Calculated properties

formula	system	functional	calculated smallest direct gap [eV]	expt.
wurtzite zinc telluride	under biaxial strain of -1.2% in the (0001) plane	evGW0@r2SCAN	2.625	ZnTe (P63mc): band gap 2.3 eV (nanostructure, micro-photoluminescence of single nanowires at room temperature)